At the DFT (r2SCAN) level, CaNi4O8 (R-3m) (-1.5% uniaxial strain along [0001]) shows a lattice constant a of 5.668 Å, a c-axis lattice parameter of 16.44 Å, a volumetric mass density of 4.387 g/cm^3, a mean nearest-neighbour distance of 1.917 Å, a distance from calcium to the closest atom in its first coordination shell of 2.341 Å and a largest Ca–ligand distance in the first coordination shell of 2.341 Å.

According to DFT (r2SCAN), tetragonal AsBaFe2P (#107) (under uniaxial strain of +1.5% in the [100] direction) has a density of states within about 0.2 eV of the Fermi energy of 0.548 states/eV per atom, a strain energy of 1.933 meV per atom and a longitudinal stress in uniaxial tension (+) or compression (−) of 2.207 GPa.

At the hybrid DFT (HSE06) level, ZrVNb2N4 (Pmm2) (on the lattice of ZrTaNb2N4) shows a calculated band gap of 0.00 eV.

At the r2SCAN+D3(BJ)-ATM+SOC level, tetragonal GaRu2W (#123) shows a formation energy per atom of -0.21 eV/atom.

According to SevenNet-l3i5 (machine-learned potential), rhombohedral Bi2HfO6Sr (#146) has a C11 of 126.0 GPa, a C12 of 107.1 GPa, a C13 of 44.90 GPa, a C33 of 98.17 GPa and a C44 of 24.25 GPa.

According to hybrid DFT (HSE06), cubic CsORb (#216) has a calculated lowest direct bandgap of 3.426 eV and a median optical transition energy E_med of 8.454 eV.

At the DFT (r2SCAN) level, cubic GeRu2Zr (#225) (fixed TiRu2Ge cell) shows a mean nearest-neighbour distance of 2.618 Å and a mean Zr-site bond distance (CN = 8) of 2.618 Å.

According to DFT-LDA, tetragonal Fe5Ni (#123) (remark: not the ground state; doubtful: it includes the strain energy of another functional's geometry) has a formation energy per atom of 0.16 eV/atom.

At the DFT (r2SCAN) level, monoclinic Mg2MoO8Sc2W (#12) (remark: not the ground state; doubtful: the cells may be in different spin or electronic states, so their differences needn't come from the stated change) shows a formation energy per atom of -2.77 eV/atom.

At the PET-OMat-S (machine-learned potential) level, cubic NbNi5 (#216) (at 2 gigapascals) shows a lowest Γ-point phonon frequency excluding acoustic modes (imaginary reported as negative) of 75.95 cm⁻¹.

According to SOGGA, cubic AlCuPdRh (#216) (at 6 gigapascals) has a mean atomic volume of 12.6 Å3/atom.

At the DFT (r2SCAN) level, hexagonal C2NbSi (#186) shows a formation energy per atom of 0.03 eV/atom.

Measurements on unstrained BaTiO3 (R3m) find a volume of 12.83 Å³/atom (diffraction). At the rigid-ion Morse (force field) level, rhombohedral BaTiO3 (R3m) (+2.4% biaxial strain in the (0001) plane) (remark: doubtful) shows a mean atomic volume of 13.3 Å3/atom.

At the HSE12s level, ZnIn4As4S (R3m) (on the lattice of ZnIn4P4S) shows a calculated band gap of 0.88 eV.

According to revTPSS, rhombohedral CdMgPd3Si (#160) has a density of states within about 0.4 eV of the Fermi energy of 0.281 states/eV per atom.

According to BEEF-vdW, tetragonal AgGa2Zr (#123) has a mean atomic volume of 18.2 Å3/atom.

According to TM, orthorhombic B4NbNi (#65) (fixed ZrNiB4 cell) has a density of states within about 0.4 eV of the Fermi energy of 0.409 states/eV per atom.

At the DFT (PBEsol) level, hexagonal BiHf2N (#194) shows a lowest Γ-point phonon frequency excluding acoustic modes (imaginary reported as negative) of 56.82 cm⁻¹.

At the r2SCAN+rVV10 level, rhombohedral Br2Pb2Te (#166) (fixed Pb2SeBr2 cell) shows a mean nearest-neighbour distance of 3.048 Å and a mean Te-site bond distance (CN = 6) of 3.193 Å.

At the DFT (PBEsol) level, trigonal Cd2STe3Zn2 (#156) (remark: without LO-TO splitting) shows a highest optical phonon frequency at Γ of 277 cm⁻¹.

According to DFT (PBEsol), tetragonal Al4NiZn (#141) has a lowest Γ-point phonon frequency excluding acoustic modes (imaginary reported as negative) of 142.1 cm⁻¹, a phonon-induced electrical resistivity parallel to the basal plane at 300 K of 6.352 μΩ cm, a 300 K lattice-scattering resistivity along c of 5.694 μΩ cm, an electron-phonon coupling constant λ of 0.294 and an electron mean free path (EMFP) at 300 K of 17.99 nm.

According to MACE-MPA-0 (machine-learned potential), rhombohedral BaLa4O9Sr2 (#146) has a mean atomic volume of 19.2 Å3/atom.

At the DFT (r2SCAN) level, tetragonal Ag2Au2La (#139) shows a formation energy per atom of -0.49 eV/atom.

As measured, BaZrF6 (Cmme) has a volume of 15.02 Å³/atom (293 K, diffraction). At the MS1 level, BaZrF6 (Cmme) shows a mean atomic volume of 15.3 Å3/atom.